Simulation summary

* MgSnPBi [I212121]: PBEsol volume per atom 29.9 Å³/atom
* Ga3AlNAs3 [Pm], under biaxial strain of +1% in the (001) plane: MACE-MPA-0+D3(BJ) (machine-learned potential) volume per atom 19.3 Å³/atom
* Ta5Nb3Pt2 [Amm2]: PBEsol volume per atom 17.0 Å³/atom
* LiSrCuCl6 [P312]: HISS volume per atom 23.9 Å³/atom
* Al2Te3 [Cc], under an applied pressure of 2 GPa: r2SCAN volume per atom 30.6 Å³/atom
* 6H-CdI2 [P3m1]: LDA volume per atom 34.2 Å³/atom [experimental value: CdI2 (R-3m): volume = 35.47 Å³/atom (diffraction)]
* HfZr2Ru3 [P4/mmm], -4.5% axial strain in the [001] direction: OFR2 volume per atom 16.5 Å³/atom
* Zr4NiPd [P4/mmm]: PBEsol volume per atom 18.7 Å³/atom
* CuGaSeTe [I212121]: HSE06 volume per atom 24.9 Å³/atom
* CaO [P63/mmc], under biaxial strain of +0.75% in the (0001) plane: rigid-ion Morse (force field) volume per atom 13.9 Å³/atom [experimental value: unstrained CaO (Fm-3m): volume = 13.92 Å³/atom (300 K, diffraction)]
* InGa2AlAs4 [R3m]: rVV10 volume per atom 25.7 Å³/atom
* NiHgF6 [R-3]: PBEsol+U volume per atom 12.5 Å³/atom
* InGa2Al3Sb6 [P3m1], under an applied pressure of 1 GPa: BEEF-vdW volume per atom 31.0 Å³/atom
* VTaGe4 [P-1]: r2SCAN volume per atom 15.3 Å³/atom
* Ti2PtAu [P4/mmm]: PBEsol volume per atom 15.5 Å³/atom
* La2InGaO6 [R-3]: PBEsol volume per atom 12.8 Å³/atom